Computed values

A 2D slab of GeSe (germanium monoselenide) (+3% biaxial strain in its plane) was studied in WC, where its calculated band gap equals 1.29 eV.
Within revPBE, a 2D slab of Al1 H1 O2 (+2.4% uniaxial strain in its plane, at right angles to a shortest lattice vector) is found to have a calculated band gap of 4.79 eV.
Within PBEsol, C1 Hf1 N4 W4 (R3m, no. 160) is found to have a calculated band gap of 0.00 eV.
Experimentally, Mg0.5Zn0.5O (alloy) has a band gap of 4.5 eV (film, metastable solid solution). Within HSE06@PBE, ordered Mg₀.₅Zn₀.₅O (R3̄m, no. 166) is found to have a calculated band gap of 4.46 eV.
Cr5P4I4 (P3m1) was studied in PBEsol, where its calculated band gap equals 0.00 eV.
A 2D slab of Mo1 Nb2 S8 Sn1 (+0.8% uniaxial strain along a shortest lattice vector) was studied in PBEsol, where its calculated band gap equals 0.00 eV.
Co1 Fe1 Mn1 (I4mm, no. 107) was studied in r2SCAN, where its calculated band gap equals 0.00 eV.
K6O2BrI (P4/mmm) was studied in HSE06@PBE, where its calculated band gap equals 2.39 eV.
Experimentally, unstrained LiTaO3 (R3c) has a band gap of 4.6 eV. Within HSE06@PBE, LiNbO3-type lithium tantalate (-3% biaxial strain in the (0001) plane) is found to have a calculated band gap of 5.73 eV.
Within LDA, a 2D slab of ordered Zr₀.₅Ti₀.₅Se₂ (+1.6% biaxial strain in its plane) is found to have a calculated band gap of 0.00 eV.
In the lab, CuMnSb (F-43m) shows a band gap of 0 eV (a metal, no gap). Within WC, half-Heusler CuMnSb (remark: not the ground state) is found to have a calculated band gap of 0.00 eV.
When Al1 Ga2 N3 (alloy, P63mc) is measured, the band gap is 4.09 eV (film, photoluminescence peak). Within HSE06@PBE, Al1 Ga2 N3 (P3m1, no. 156) (at 16 GPa) is found to have a calculated band gap of 4.25 eV.
Within HSE06@PBE, PbMg2SeTe2 (Imm2) is found to have a calculated band gap of 1.82 eV.
Ba1 Mg1 Se2 (R3̄m, no. 166) (at 6 GPa) was studied in PBE, where its calculated band gap equals 1.44 eV.
Experiment gives B1 Cu1 S2 (I-42d) an optical gap of 3.61 eV (at an unstated temperature, by diffuse reflectance, on a powder). B1 Cu1 S2 (R3m, no. 160) was studied in PBE, where its calculated band gap equals 0.18 eV.
Within HSE06@PBE, Ge2 N2 O1 (Cmc2₁, no. 36) is found to have a calculated band gap of 3.96 eV.
In experiments on MgSiN2 (wurtzite-type superstructure, orthorhombic, Pna21), the band gap is 5.6 eV (powder, X-ray absorption and emission spectroscopy). Within LAK, MgSiN₂ (magnesium silicon nitride) (R3m, no. 160) is found to have a calculated band gap of 2.42 eV.
Experimentally, unstrained ZrO2 (tetragonal, P42/nmc) has a band gap of 5.8 eV. Within HSE06@PBE, ZrO₂ (zirconium dioxide) (P4₂/nmc, no. 137) (+1.12% shear strain between [110] and [001]) is found to have a calculated band gap of 6.10 eV.
Within PBE0@PBE, ordered In₀.₂₅Ga₀.₇₅P₀.₂₅As₀.₇₅ (Pm, no. 6) (-1.5% uniaxial strain along [010]) is found to have a calculated band gap of 1.59 eV.
Li1 Zn1 (R3̄m, no. 166) (at 1.5 GPa) was studied in PBE, where its calculated band gap equals 0.00 eV.
Measurements on In0.25Ga0.75Sb (alloy, F-43m) find a band gap of 0.5 eV (polycrystal, 300 K, electrical and optical). ordered In₀.₂₅Ga₀.₇₅Sb (I4̄2m, no. 121) (Fmm2 order) was studied in PBEsol, where its calculated band gap equals 0.00 eV.
Within LDA, As1 Ca3 O8 P1 (R3m, no. 160) is found to have a calculated band gap of 4.26 eV.
Re1 S2 Se2 Ti1 (P6̄m2, no. 187) (-2.25% biaxial strain in the (0001) plane) was studied in PBE, where its calculated band gap equals 0.00 eV.
Experiment gives AlF3 (R-3c) at ambient pressure a band gap of 11.0 eV (approximate value). Within PBE0@PBE, alpha-aluminium fluoride (at 8 GPa) is found to have a calculated band gap of 11.56 eV.
Within PBE, PdIr (R-3m) (+1.2% biaxial strain in the (0001) plane) is found to have a calculated band gap of 0.00 eV.
Within PBE, HfZrMo4 (F-43m) (at 10 GPa) is found to have a calculated band gap of 0.00 eV.
Within PBEsol, Ba1 Hf2 O6 Pb1 (P4/mmm, no. 123) (+0.75% biaxial strain in the (110) plane) is found to have a calculated band gap of 3.34 eV.
Within r2SCAN, Ba1 Bi1 F1 S2 (P4/nmm, no. 129) is found to have a calculated band gap of 1.10 eV.
Within PBEsol+SOC, ordered GaTe₀.₂₅Se₀.₂₅S₀.₅ (Pm, no. 6) is found to have a calculated band gap of 1.09 eV.
Within HSE06+D3(BJ), Br1 Cu1 Lu1 N1 (P3m1, no. 156) is found to have a calculated band gap of 3.21 eV.
ordered InP₀.₇₅Sb₀.₂₅ (Amm2, no. 38) (+2.4% uniaxial strain along [010], other dimensions held) was studied in LDA, where its calculated band gap equals 0.00 eV.
ordered Sn₀.₅Si₀.₅C (P4̄m2, no. 115) (+0.8% uniaxial strain along [100]) was studied in PBE, where its calculated band gap equals 1.14 eV.